formula, space group, system, functional, remark, result, lab value
orthorhombic intermetallic Zr₃In, Pmmm, -, HSE06, -, calculated energy band gap 0.00 eV, -
monoclinic intermetallic V₂Al₃, C2/m, -, MN15-L, -, electronic DOS in a window of about ±0.2 eV centered on the Fermi energy 0.322 states/eV per atom, -
WMo3Se8, P-6m2, +1.5% uniaxial strain along [11-20], AK13, -, calculated minimum vertical band gap 1.178 eV, -
Y2NiZnSi2, Pmm2, at 5 GPa, r2SCAN, -, cell length a 3.957 Å; cell length b 3.972 Å; unit-cell edge length c 6.904 Å; ρ 5.480 g cm⁻³; mean NN distance 2.500 Å; smallest first-neighbour distance of zinc 2.339 Å, -
LiFeF4, Cmmm, -, PBEsol+SOC, -, largest atomic spin magnetic moment 4.066 Bohr magnetons; magnitude of the largest atomic orbital magnetic moment 0.017 Bohr magnetons, -
rhombohedral NaAlTe₂ (sodium aluminum telluride), R3̄m, -, PBEsol, -, min. optical phonon freq. at Γ (imag. as negative) 74.90 cm^-1, -
tetragonal ordered Mg₀.₄Zn₀.₆Te, I4/mmm, -, r2SCAN, -, formation enthalpy -0.51 eV/atom, -
tetragonal ordered Cd₀.₂₅Hg₀.₇₅Te, I4̄2m, +6.75% [001]/[110] shear strain, PBEsol, -, strain energy per atom 9.969 meV/atom; shear stress 1.384 GPa, -
Cd4SeTe3, I-42m, -, r²SCAN+D3(BJ)-ATM, -, mean atomic volume 33.1 Å³ per atom, -
rhombohedral LiLaNCl, R3m, -, r2SCAN, -, "κ_l,avg (300 K) 3.597 W m-1 K-1; lattice thermal conductivity perpendicular to the c axis at 300 K 4.495 W m-1 K-1; lattice thermal conductivity in the c direction at 300 K 1.800 W m-1 K-1; average κ_L at 300 K (isotopically pure) 3.621 W m-1 K-1", -
hexagonal Hf₄AgGaN₂ (hafnium silver gallium nitride), P6̄m2, -, r2SCAN, -, ρ 12.14 g cm⁻³; mean NN distance 2.409 Å; cell length a 3.211 Å; unit-cell edge length c 14.09 Å; ⟨d⟩ from the Ag site to its 12 NNs 3.098 Å, -
orthorhombic B₃As₂Sb, Imm2, -, LDA, -, calculated minimum vertical band gap 1.323 eV, -
tetragonal intermetallic MgYAu₂, P4/mmm, -, HSEsol, -, electronic DOS in a window of about ±0.4 eV centered on the Fermi energy 0.409 states/eV per atom, -
InGa5N5As, P3m1, -, PBEsol, -, Voigt–Reuss–Hill shear modulus 62.09 GPa; Young's modulus E in the Hill approximation 162.0 GPa; elastic constant C11 228.7 GPa; elastic constant C12 90.47 GPa; elastic constant C13 82.68 GPa; elastic constant C33 277.6 GPa, -
rhombohedral Rb₂ZrCl₆ (rubidium zirconium chloride), R3̄, -, HSE06+D3, -, calculated minimum vertical band gap 5.008 eV, -
hexagonal Sc₄InSnC₂ (scandium indium tin carbide), P6̄m2, -, PBEsol, -, bulk resistivity at room temperature 24.9 micro-ohm cm, -
tetragonal Fr₂LiScBr₂Cl₄, I4/mmm, -, PBEsol, doubtful, CBM effective mass 2.41 mₑ, -
orthorhombic Y₂RhSi (yttrium rhodium silicide), Amm2, -, MACE-MPA-0 (machine-learned potential), -, B_0 83 GPa, -
SrLuAgS3, Cmcm, -, PBEsol, -, "speed of sound (shear waves, polycrystal) 1.996 km/s; θ_D from the mean sound velocity 239.5 K", -
CuAlSSe, Cc, -, r2SCAN, -, static dielectric constant κ 8.4, -
monoclinic ordered FrCs₁.₅Na₀.₅H₃, Cm, -, r2SCAN, -, formation enthalpy -0.19 eV/atom, -
rhombohedral Na₇TaO₆ (sodium tantalum oxide), R3, -, r2SCAN, -, static dielectric constant κ 11.2, -
cubic HfPtSi (hafnium platinum silicide), F4̄3m, -, r2SCAN, -, mean atomic volume 18.6 Å³ per atom, HfPtSi (Pnma): volume = 15.91 Å³/atom (diffraction)
tetragonal Al₃P₂As, P4̄m2, -, PET-OMat-S+D3(BJ) (machine-learned potential), -, "elastic constant C44 57.64 GPa; Poisson's ratio (Hill) 0.276; H_V (empirical estimate) 6.622 GPa; v_L (polycrystal) 7.036 km/s; speed of sound (shear waves, polycrystal) 3.914 km/s; θ_D from the mean sound velocity 469.9 K", -
YSbO4, I41/a, -, HISS, doubtful: the cell is unstable against strain in DFT, Voigt–Reuss–Hill shear modulus 54.71 GPa; Young's modulus E in the Hill approximation 146.6 GPa; elastic constant C11 287.0 GPa; elastic constant C12 131.9 GPa; elastic constant C13 78.93 GPa; elastic constant C33 235.6 GPa, -
rhombohedral ordered ZnIn₀.₅Al₁.₅O₄, R3̄m, -, PBEsol, -, B_0 181 GPa, -
orthorhombic InGa₂P₃ (indium gallium phosphide), Pmm2, -, HISS, -, calculated minimum vertical band gap 2.428 eV, -
cubic intermetallic MnCo₂Pb, Fm3̄m, -, PBEsol, -, "elastic constant C12 145.2 GPa; elastic constant C44 93.37 GPa; largest atomic spin magnetic moment 3.253 Bohr magnetons; Poisson's ratio (Hill) 0.327; v_L (polycrystal) 4.756 km/s; speed of sound (shear waves, polycrystal) 2.412 km/s", -
trigonal BaTiAs₂O₈, P3̄, -, LDA, -, mean atomic volume 13.7 Å³ per atom, -
cubic intermetallic Ca₂Ir, Fm3̄m, -, r2SCAN, -, formation enthalpy -0.24 eV/atom, -
orthorhombic AgSb (silver antimonide), Amm2, -, r2SCAN, -, ρ 7.973 g cm⁻³; mean NN distance 2.874 Å; cell length a 3.193 Å; cell length b 13.72 Å; unit-cell edge length c 6.550 Å; ⟨d⟩ from the Sb site to its 7 NNs 3.044 Å, -
monoclinic BeZn₂SeTeS, Cm, -, PBEsol, -, ε_∞ (isotropic average) 7.210; polarization-averaged long-wavelength refractive index 2.685, -